{"compound": "AlN", "space_group": "Fm-3m", "method": "HSE06@PBE", "theoretical minimum direct energy gap [eV]": 7.116, "experiment": "AlN (F-43m): smallest direct gap = 5.93 eV (film, spectroscopic ellipsometry)"}
{"compound": "C-type lutetium pyrosilicate", "system": "+1.2% uniaxial strain along [100]", "method": "PBE0@PBE", "theoretical minimum direct energy gap [eV]": 7.378, "experiment": "unstrained Lu2Si2O7 (C2/m): optical gap = 7.15 eV (10 K, exciton peak in synchrotron VUV luminescence excitation)"}
{"compound": "silicon dioxide", "space_group": "No. 46", "system": "at 8 GPa", "method": "mBJ", "theoretical minimum direct energy gap [eV]": 8.581, "experiment": "SiO2 (P42/mnm) at ambient pressure: optical gap = 8.75 eV (single crystal, 290 K, optical absorption threshold)"}
{"compound": "Sn2GeSi5", "space_group": "No. 35", "method": "DFT-PBEsol", "theoretical minimum direct energy gap [eV]": 0.203}